Simulation summary

LDA gives tetragonal CdPbO₂ (P4mm, #99) a V/N of 16.2 A^3/atom. LDA predicts that 2H-WSe2 (P63/mmc) (+1.6% biaxial strain in the (0001) plane) has a V/N of 19.9 A^3/atom. In experiments on unstrained WSe2 (P63/mmc), the volume is 20.26 Å³/atom (diffraction). PET-OMat-S (machine-learned potential) predicts that costibite CoSbS (at p = 5 GPa) has a V/N of 16.5 A^3/atom. Experimentally, CoSbS (Pmn21) at ambient pressure has a volume of 17.15 Å³/atom (diffraction). PBEsol predicts that rhombohedral ordered Na₀.₅Li₀.₅NbO₃ (R3, #146) (-2% equibiaxial strain in (112̄0)) has a V/N of 11.1 A^3/atom. SevenNet-0 (machine-learned potential) predicts that HfCoNiSi2 (C2) has a V/N of 13.5 A^3/atom. PET-MAD-S 1.6 (machine-learned potential) gives tetragonal ordered Na₀.₅Li₀.₅Cl (P4/mmm, #123) (-4.5% equibiaxial strain in (001)) a V/N of 18.3 A^3/atom. MACE-MPA-0 (machine-learned potential) predicts that orthorhombic Ni₂SiAs (Pmn2₁, #31) has a V/N of 13.2 A^3/atom. PBE predicts that tetragonal LaOCl (P4/nmm) (+3% biaxial strain in the (001) plane) has a V/N of 20.3 A^3/atom. Measurements on unstrained LaOCl (P4/nmm) find a volume of 19.47 Å³/atom (293 K, diffraction). PBE gives tetragonal TiYAl₂O₆ (P4/mmm, #123) a V/N of 9.9 A^3/atom. r2SCAN predicts that hexagonal CuCd₄P₃ (P6̄m2, #187) (at p = 1 GPa) has a V/N of 20.1 A^3/atom. PBE predicts that MoWC2 (P3m1) has a V/N of 12.6 A^3/atom. PBEsol predicts that orthorhombic As₂O₅ (Fdd2, #43) has a V/N of 15.5 A^3/atom. Measurements on As2O5 (P212121) find a volume of 12.07 Å³/atom (diffraction). PBEsol predicts that trigonal BaSr₂Ti₃O₉ (P3̄m1, #164) has a V/N of 12.1 A^3/atom. PBE gives rhombohedral ordered LiIn₀.₇₅Ga₀.₂₅Se₂ (R3m, #160) (+1% equibiaxial strain in (0001)) a V/N of 26.7 A^3/atom. r²SCAN+D3(BJ) gives cubic Sn (Pm3̄m, #221) a V/N of 27.9 A^3/atom. In the lab, Sn (I41/amd) shows a volume of 27.05 Å³/atom (diffraction). PBE+D3(BJ) predicts that trigonal PtReS₂Se₂ (P3m1, #156) has a V/N of 18.6 A^3/atom. PBE gives C15 HfCo2 (Fd-3m) (spins alternating (001) planes) a V/N of 13.4 A^3/atom. Measurements on HfCo2 (Fd-3m) find a volume of 13.68 Å³/atom (diffraction). GFN1-xTB (tight binding) predicts that tetragonal In₄NPAs₂ (P4̄2m, #111) has a V/N of 24.4 A^3/atom. PBEsol gives CoFe (Pm-3m) (-1% uniaxial strain along [111]) a V/N of 10.9 A^3/atom. When unstrained CoFe (Pm-3m) is measured, the volume is 11.66 Å³/atom (diffraction). revPBE predicts that tetragonal NiAgSi₄ (P4/mmm, #123) (at p = 6 GPa) (remark: doubtful: it relaxed to a cell whose proportions differ from the given one's by over 8%) has a V/N of 15.4 A^3/atom. PBE predicts that tetragonal BaRuO₂Se (P4/mmm, #123) (at p = 15 GPa) has a V/N of 15.8 A^3/atom. PBEsol predicts that monoclinic TaVSe₅ (Pm, #6) has a V/N of 23.5 A^3/atom. optB86b-vdW predicts that CuPt-ordered InGaAs2 (R3m) has a V/N of 26.1 A^3/atom. MEAM (force field) gives Ti (Im-3m) a V/N of 17.4 A^3/atom. In experiments on it, the volume is 17.68 Å³/atom (298 K, diffraction). PET-OMat-S (machine-learned potential) gives hexagonal Au₂AgSn (P6̄m2, #187) a V/N of 22.5 A^3/atom. PBE+D4 gives tetragonal ordered Mg₀.₅Zn₀.₅O (P4̄m2, #115) (+2% equibiaxial strain in (001)) a V/N of 12.3 A^3/atom. SevenNet-l3i5 (machine-learned potential) gives orthorhombic LaHfNO₂ (Imma, #74) a V/N of 14.0 A^3/atom. GFN1-xTB (tight binding) gives GeSi7 (Pmm2) a V/N of 22.3 A^3/atom. PET-OMat-S (machine-learned potential) predicts that HgTe (P3221) has a V/N of 33.8 A^3/atom. When HgTe (F-43m) is measured, the volume is 33.85 Å³/atom (diffraction). PBEsol predicts that Ga3AlN4 (Cm) (+2.4% uniaxial strain along [001]) has a V/N of 11.3 A^3/atom. PET-OMat-S (machine-learned potential) gives monoclinic Ga₆AlAs₆Sb (Cm, #8) (-1.6% equibiaxial strain in (001)) a V/N of 24.2 A^3/atom. r2SCAN predicts that tetragonal Ge₃STe₂ (I4/mmm, #139) has a V/N of 24.4 A^3/atom.